{"compound": "In2TeS4", "space_group": "I4/m", "system": "at T = 600 K", "method": "r2SCAN+rVV10", "percentage ratio of third-order to harmonic forces under classical thermal sampling": 25, "percentage of the inverse lifetime of heat-carrying phonons due to four-phonon collisions": 17, "percentage contribution of tunneling to thermal conductivity": 9}
{"compound": "Al4Sc2Ba6O15", "space_group": "P2/c", "system": "at T = 300 K", "method": "r²SCAN", "percentage ratio of third-order to harmonic forces under classical thermal sampling": 15, "percentage of the inverse lifetime of heat-carrying phonons due to four-phonon collisions": 11, "percentage contribution of tunneling to thermal conductivity": 31}
{"compound": "C18H20MnN4O8", "space_group": "P-1", "method": "r2SCAN+rVV10", "remark": "without LO-TO splitting", "highest optical phonon frequency at Γ [cm-1]": 3406}
{"compound": "CoMgSr3O6", "space_group": "C2/c", "method": "r2SCAN+U", "square root of the a-axis mean-square displacement of Co at 298 K [angstrom]": 0.055, "rms displacement of Co along the b axis at 298 K [angstrom]": 0.057, "root mean square atomic displacement (Co, ∥ c, 298 K) [angstrom]": 0.055, "square root of the a-axis mean-square displacement of O at 298 K [angstrom]": 0.077, "rms displacement of O along the b axis at 298 K [angstrom]": 0.079, "root mean square atomic displacement (O, ∥ c, 298 K) [angstrom]": 0.079}
{"compound": "GaCuO2", "space_group": "Pna21", "method": "r²SCAN", "highest infrared-active longitudinal optical mode frequency [cm-1]": 711}
{"compound": "InPd2Zr2Sb", "space_group": "I-42d", "system": "at T = 300 K", "method": "r²SCAN", "percentage ratio of third-order to harmonic forces under classical thermal sampling": 14, "percentage of the inverse lifetime of heat-carrying phonons due to four-phonon collisions": 5, "percentage contribution of tunneling to thermal conductivity": 3}
{"compound": "LiNbO2", "space_group": "P63/mmc", "system": "holes", "method": "PBEsol on HSE06 bands", "μ_drift (∥ a, 300 K) [cm²/Vs]": 140, "carrier drift mobility in the c direction at 300 K [cm²/Vs]": 52}
{"compound": "Nb7LaO12", "space_group": "P21/c", "system": "n-type conduction", "method": "HSE", "Seebeck coefficient at 600 K and a carrier concentration of 1e+18 cm⁻³ [uV/K]": -675, "Seebeck coefficient at 600 K and a carrier concentration of 1e+19 cm⁻³ [uV/K]": -476, "Seebeck coefficient at 600 K and a carrier concentration of 1e+20 cm⁻³ [uV/K]": -278, "Seebeck coefficient at 600 K and a carrier concentration of 1e+21 cm⁻³ [uV/K]": -85}
{"compound": "MoP2", "space_group": "Cmc21", "system": "electrons", "method": "r2SCAN+SOC", "remark": "The undoped crystal's own electrons and holes change the coefficient by 10 μV/K or more up to 10²¹ per cm³ at 300 K, up to 10²¹ at 600 K and up to 10²¹ at 900 K, and the second set's often at heavier doping and lower temperature too. Those values, of which some even have their sign reversed, hang on the overlap, and on giving electrons and holes the same relaxation time. r2SCAN can close a real gap. HSE06 gives these bands no gap", "maximum PF/τ at 300 K [×10¹⁰ W/(m K² s)]": 0.0065, "maximum PF/τ at 600 K [×10¹⁰ W/(m K² s)]": 0.29, "maximum PF/τ at 900 K [×10¹⁰ W/(m K² s)]": 1.3}
{"compound": "orthorhombic AlAgO2", "method": "HSE", "high-frequency dielectric constant": 3.54, "optical index n": 1.88, "birefringence": 0.013, "below-gap reflectance": 0.093, "α_e [Å³ per formula unit]": 5.57}
{"compound": "MgCa3O4", "space_group": "Cmmm", "method": "r²SCAN", "total (electronic + ionic) dielectric constant": 17.7, "experiment": "MgCa3O4 (alloy, Fm-3m): static permittivity = 10 (film, 15 nm, capacitance-voltage)"}
{"compound": "Mn2RhSe4", "space_group": "Cm", "system": "at 300 K", "method": "r²SCAN", "remark": "metallic, and in good metals electrons carry most of the heat; the lattice part leaves out scattering by electrons, so may be too high", "phononic part of the thermal conductivity for heat flow along the crystallographic a axis [W m⁻¹ K⁻¹]": 1.4, "b-axis lattice thermal conductivity [W m⁻¹ K⁻¹]": 2.5, "lattice thermal conductivity along [001] [W m⁻¹ K⁻¹]": 1.6}